Compound	Space group	System	observed	Method	Result
2H-BaNiO3	P63/mmc	temperature: 600, bands: hse06, carriers: electrons, doping: 19	-	AMSET without the carriers' screening of phonons (r²SCAN's bands fitted to HSE06's, with spin-orbit coupling)	Seebeck coefficient calculated with AMSET at 600 K and an electron concentration of 10¹⁹ cm⁻³ -586 uV/K; peak n-type thermoelectric power factor S²σ at 600 K from AMSET 4.2 μW/(cm K²); maximum n-type power factor along the best axis at 600 K (AMSET) 8.2 μW/(cm K²); n-type power factor anisotropy at 600 K (AMSET, best-axis peak over worst-axis value at the same doping) 3.6; ZT at optimal n-type doping (T = 600 K, assumed κL) 0.24
Al4Hf3C6	R-3m, rhombohedral	-	-	r2SCAN	average interband ε2 from 800 to 2500 nm 10.1; mean absorption cross section per unit volume of a small sphere in water at wavelengths from 700 to 1350 nm 6.7 μm² per μm³; mean absorption cross section per unit volume of a small sphere in water at wavelengths from 400 to 700 nm 14.1 μm² per μm³
Ba3Cs	Fm-3m, cubic	-	-	r²SCAN+rVV10	spin polarization of the current (negative for minority spin) 0.00 %; square root of the Fermi-surface average of v_F² 2.90 10⁵ m/s; lowest plasma frequency ωp along any direction 1.71 eV; resistivity scaling figure of merit ρ0 × λ 51.7 10⁻¹⁶ Ω m²; resistivity × electron MFP, best axis 51.7 10⁻¹⁶ Ω m²; resistivity–mean free path product along the least favorable axis 51.7 10⁻¹⁶ Ω m²
TcMo4SiB2	Amm2, orthorhombic	-	-	isotropic Eliashberg theory in r²SCAN	superconducting transition temperature from isotropic Eliashberg theory 8.2 K
InRbS2	C2/c, monoclinic	-	-	HSE06	theoretical smallest valence-to-conduction band separation at the same k-point 3.28 eV
IrZnSbSeS	Pca21, orthorhombic	-	-	r²SCAN+rVV10	net spin moment 0.0 μ_B/atom
Au7Rb4Cs4Br	P-43m, cubic	carriers: holes	-	PBEsol, with HSE06's band energies	hole mobility along the highest-mobility axis (full matrix elements) 91 cm²/(V s); hole weighted mobility μw (mobility × DOS mass^(3/2)) 11 cm²/(V s); hole momentum relaxation time 14 fs; magnitude of the Seebeck coefficient at a hole concentration of 10¹⁸ cm⁻³ in that model 320 uV/K; acoustic-phonon contribution to the hole resistivity, to the nearest 5% 0.00 %; density of states effective mass m*d of holes from HSE06 bands 0.25 m_e
Na8SrCaFe6P8O32	P-1, triclinic	-	-	r²SCAN+U, with HSE06's ε∞	static dielectric constant 11
GaCu2LiS4	I-4, tetragonal	-	-	r2SCAN	width of the transparency window above the lowest plasmon 0.00 eV; width of the energy window where the principal components of Re ε differ in sign 0.00 eV; chroma √(a*² + b*²) 19; lightness index L* 32; CIELAB a* 17; CIELAB b* -7
ReMoW4O16F2	C2/m, monoclinic	-	-	r2SCAN	reflectance contrast between polarisations at 555 nm 12 points
Re2CrNiPbBa3O12	R3m, rhombohedral	-	-	r2SCAN	formation energy -2.2 eV per atom
C29H4	P-3m1, trigonal	-	-	r²SCAN+rVV10	shear modulus G 113 GPa; E 270 GPa
MgHg2Se3	Cmc21	-	-	a fit to the RPA's screening (on r²SCAN's bands)	inverse screening length 1.15 Å⁻¹
Si2Te3	R-3m	spin-orbit: if heavy	-	Eliashberg theory (on r²SCAN's linear response, with PBEsol's spin-orbit correction)	clean-limit coherence length (r2SCAN, with any SOC correction) 89 nm; superconducting gap variation across the Fermi surface (r2SCAN, SOC-corrected where applicable) 24 %; λ⟨ω²⟩ (r2SCAN, with any SOC correction) 171 meV²
InAuSiTe4	I-4, tetragonal	temperature: 300, mass of: Au, mass: 107.9	-	Boltzmann equation in r²SCAN, with Au's mass set to 107.9	wave-like tunneling fraction of the lattice thermal conductivity at 300 K from the Boltzmann transport equation in r2SCAN with the mass of one element altered 5.28 %; four-phonon scattering fraction for heat-carrying modes at 300 K from the Boltzmann transport equation with r2SCAN and an altered atomic mass for one element 17.3 %; mean free path Λ50 at which the normalized cumulative κ_lat reaches 0.5 (r²SCAN BTE, one element's mass modified, T = 300 K) 65.8 nm; κL along a at 300 K (BTE, r2SCAN, one element's mass modified) 1.38 W m-1 K-1; b-axis lattice thermal conductivity at 300 K (BTE, r2SCAN) with the atomic mass of one element changed 1.38 W m-1 K-1; lattice thermal conductivity along the c axis at 300 K (BTE, r2SCAN, one element's mass modified) 1.09 W m-1 K-1
In2Be3Te4	I-4m2, tetragonal	-	-	r2SCAN	mass per unit volume 5.48 g/cm^3; E_hull (compound itself excluded from the hull) 70 meV/atom; energy of cohesion 3.16 eV per atom; density of states at the Fermi level 0.08 per eV per atom
Sc2PtB3C3Bi	R3, rhombohedral	-	-	r2SCAN	mean atomic volume 14 A^3/atom
Nb4ScTe4	I4/m, tetragonal	(310) surface plane	-	r²SCAN+rVV10	specific surface energy 1.0 J/m²
Cs2GaO2	Ibam	wavelength: 555, thickness: 200	-	r2SCAN	CIELAB a* 14; CIELAB b* 14; chroma √(a*² + b*²) 20; fraction of incident solar radiation absorbed by a flat surface 75 %; daylight transmittance at a film thickness of 200 nm 40 %; width of the energy window where the principal components of Re ε differ in sign 0.00 eV
HgCu2SiTeS3	Cm, monoclinic	-	-	r²SCAN's bands fitted to HSE06's (with spin-orbit coupling)	HSE06 band gap of the underlying bands, including spin–orbit coupling 1.21 eV
lutetium hafnate	C2/m, monoclinic	-	-	r2SCAN	formation energy -3.7 eV per atom
GaAlP2	I-42d	(102) surface	-	r2SCAN	IP 5.8 eV
Mn2SiS4 olivine	-	-	volume 20.00 Å³/atom (diffraction)	r2SCAN	mean atomic volume 20 A^3/atom
AgSi2P3	Cc	-	-	r²SCAN+rVV10	shear modulus G 48 GPa; E 123 GPa
Zr4ZnN6	C2/m, monoclinic	-	-	PBEsol	mean atomic volume 13 A^3/atom
KMoF4	P21/c	-	-	r2SCAN	site magnetic moment (max.) 1.16 Bohr magnetons; magnetization 0.00 T
ThSi2-type yttrium disilicide	-	-	YSi2 (P6/mmm): volume 17.53 Å³/atom (diffraction)	r2SCAN	mean atomic volume 19 A^3/atom
Sc2Y2BaLi2Te6	R-3m, rhombohedral	-	-	HSE06	net spin moment 0.0 μ_B/atom
La2Ba3Te10	I4/mmm, tetragonal	(110) surface plane	-	r²SCAN+rVV10	specific surface energy 0.5 J/m²
Cu2O(SeO3)	P213	-	-	r²SCAN+U	mean atomic volume 13 A^3/atom
MgLiNaSiS4	Pc, monoclinic	-	-	r²SCAN+rVV10	K0 39 GPa
Zr6N5	C2/m, monoclinic	-	-	r2SCAN	mass per unit volume 7.06 g/cm^3; E_hull (compound itself excluded from the hull) 0 meV/atom; energy of cohesion 7.08 eV per atom; density of states at the Fermi level 0.38 per eV per atom